NaZnBi (P4/nmm): calculated and measured properties

Lattice constant a
- experiment: 4.511 Å (single crystal, single-crystal X-ray diffraction)
- calculated, r2SCAN: 4.527 Å

Lattice constant c
- experiment: 7.597 Å (single crystal, single-crystal X-ray diffraction)
- calculated, r2SCAN: 7.517 Å